First-principles data

* omega-phase titanium(0001) surface, film 13.0 angstroms in thickness: MACE-MPA-0 (machine-learned potential) surface energy 2.4 J/m2; vs observed: Ti (phase not stated): mean surface energy = 1.69 J/m² (solid-vapor, at the melting point)
* hexagonal InGaO3 (space group P63/mmc): SevenNet-0 (machine-learned potential) volume 12 Å³/atom; vs observed: volume = 11.42 Å³/atom (diffraction)
* W5S4Se2Te4 (space group Cm): rev-vdW-DF2 formation energy -0.5 eV/atom
* InGaAsSb(11-20) surface (space group P3m1), film 8.6 angstroms in thickness: DFT (PBEsol) calculated smallest direct gap 1.049 eV
* In3GaAsP3 (space group Pm): PBE+D3(BJ) energy of mixing from In3GaP4 and In3GaAs4 in the Amm2 structure 6.258 meV/atom
* Ba2TiNbO6 (barium titanium niobium oxide) (space group P4/mmm): DFT (PBEsol) lattice constant a 5.695 Å, lattice constant c 4.041 Å, density 6.479 g/cm³, mean distance to the nearest neighbour 2.181 Å, mean distance from Ba to its 12 nearest neighbours 2.851 Å
* Ga2CS (space group Cm), S_C×, biaxially strained by +3.6% in the (10-10) plane (ordered-cell indices), supercell of 32 atoms, chemical potentials of the pure elements: DFT (PBEsol) formation energy -1.0 eV
* SrYCoO4 (strontium yttrium cobalt oxide) (space group I4mm), (100) face, film 5.5 angstroms in thickness: DFT (PBEsol) mean distance to the nearest neighbour 2.021 Å, distance between the film's outermost nuclei 4.018 Å, shortest distance between two atoms 1.851 Å
* MgZn5S4Te2 (space group P3m1), V_Zn× (site 5 of 5), 36-atom supercell: DFT (PBEsol) mean outward shift of the defect site's first shell of neighbours 0.021 Å, largest shift of a host atom 0.321 Å
* SnMoS4 (space group P-6m2): r2SCAN meta-GGA (remark: doubtful: it includes the strain energy of another functional's geometry) formation energy -0.5 eV/atom
* Hf4Se7Te (space group Pm): DFT (PBE) calculated gap between filled and empty levels 0.000 eV
* orthorhombic magnesium silicon nitride(100) surface, film 13.2 angstroms in thickness: PBE0@PBE electron affinity 1.8 eV
* GaAlNP(11-20) surface (space group P3m1), film 3.5 angstroms in thickness: DFT-LDA ionization energy 5.7 eV
* CoNi2Si6 (cobalt nickel silicide) (space group Immm): DFT (PBE) density of states within about 0.4 eV of the Fermi level 0.171 states/eV per atom
* B1 hafnium carbide(110) surface, film 6.6 angstroms in thickness: WC density of states within about 0.2 eV of the Fermi level 0.243 states/eV per atom
* Mn-Ga compound Mn3Ga (space group P6_3/mmc), (0001) face, film 4.0 angstroms in thickness: DFT-LDA mean distance to the nearest neighbour 2.337 Å, distance between the film's outermost nuclei 2.519 Å, shortest distance between two atoms 2.276 Å